Crystal  Symmetry  System  Theory  Remark  Maximum zone-center phonon frequency (no LO-TO splitting) [cm^-1]  expt.
ordered Ba0.75Sr0.25GaSi  P-6m2  uniaxial strain ∥ [0001]: -2.25%  PBEsol  without LO-TO splitting  351  -
AgMgInS3  Cm  -  r²SCAN  without LO-TO splitting  368  -
TiBr2 (titanium(II) bromide)  R3m  -  r²SCAN+D3(BJ)  without LO-TO splitting  326  -
IrTi3Nb2  R-3m  -  SevenNet-0 (machine-learned potential)  without LO-TO splitting  287  -
Au2PdNiSb8  I4/mmm  -  HSE06  without LO-TO splitting  142  -
ZrWSi2  Imm2  -  SevenNet-l3i5 (machine-learned potential)  without LO-TO splitting  398  -
InSc2N3  P-3m1  -  r²SCAN  without LO-TO splitting  632  -
gamma-titanium monoaluminide  P4/mmm  -  PET-OMAD-S (machine-learned potential)  without LO-TO splitting  304  -
TiGe  P63/mmc  -  HSE06  without LO-TO splitting  322  -
CaLaPdZn2  Imm2  -  HSEsol  without LO-TO splitting  234  -
Cs3Rb5S4  Pm  -  PET-OMAD-S (machine-learned potential)  without LO-TO splitting  191  -
PdRb2F5  P4/mmm  under biaxial strain of -2.4% in the (100) plane  r²SCAN  without LO-TO splitting  601  -
Ag5Pd  Cmmm  under biaxial strain of +1.6% in the (100) plane  EAM (force field)  without LO-TO splitting  177  -
ScLuAs2O8  I-4m2  +1.5% shear, axes [001] and [100]  r²SCAN  without LO-TO splitting  916  -
CoNi5  P4/mmm  -  PBEsol  without LO-TO splitting  300  -
Sn2Ni2ScLa  P-3m1  +0.75% shear, axes [11-20] and [0001]  MACE-MPA-0 (machine-learned potential)  without LO-TO splitting  218  -
L12 PtFe3  Pm-3m  -  HSEsol  without LO-TO splitting  263  -
PbSi3CGe3  Pmm2  under biaxial strain of +3.6% in the (100) plane  r²SCAN  without LO-TO splitting  682  -
orthorhombic chromium monoboride  -  +3.6% shear, axes [100] and [010]  PBEsol  without LO-TO splitting  836  -
ScYF6  Fm-3m  -  r²SCAN  without LO-TO splitting  618  -
ordered Sn0.5Ge0.25Si0.25  C2  uniaxial strain ∥ [100]: +1.2%  PET-OMat-S (machine-learned potential)  without LO-TO splitting  406  -
GaAlIn2N3Sb  Cm  -  PBEsol  without LO-TO splitting  773  -
CsSiS3  P-1  -  HSE06  doubtful: the cell's symmetry or starting geometry may have kept it from a lower structure; without LO-TO splitting  573  -
SrO3  Aea2  -  r²SCAN  without LO-TO splitting  908  -
ZnPtLa2N  P4/mmm  -  PBEsol  without LO-TO splitting  601  -
Pt2CsFr3H4  Amm2  (100) biaxial strain, ε∥ = +3%, ε⊥ = 0  HSE06  without LO-TO splitting  1928  -
ordered In0.6Ga0.2Al0.2As  Cm  constrained to the In3GaAlP5 lattice  r²SCAN  without LO-TO splitting  396  -
wurtzite CdS  P63mc  -  PET-OMAD-S (machine-learned potential)  without LO-TO splitting  295  CdS (F-43m): highest zone-centre phonon 246 cm⁻¹ (film, 4.1 nm, 100 K, in situ resonant Raman)
TiGe2 (titanium digermanide)  I4/mmm  -  PBEsol  without LO-TO splitting  201  -
ScRbO2  P63/mmc  at 6 gigapascals  PET-OMAD-S (machine-learned potential)  without LO-TO splitting  621  -
BiPbAg  C2/m  -  MACE-MPA-0 (machine-learned potential)  doubtful: the cells may differ in a second way, such as a distortion that only some of them made, so their differences needn't come from the stated change; without LO-TO splitting  93  -
Mo5W2Ta  I4/mmm  -  r²SCAN  without LO-TO splitting  262  -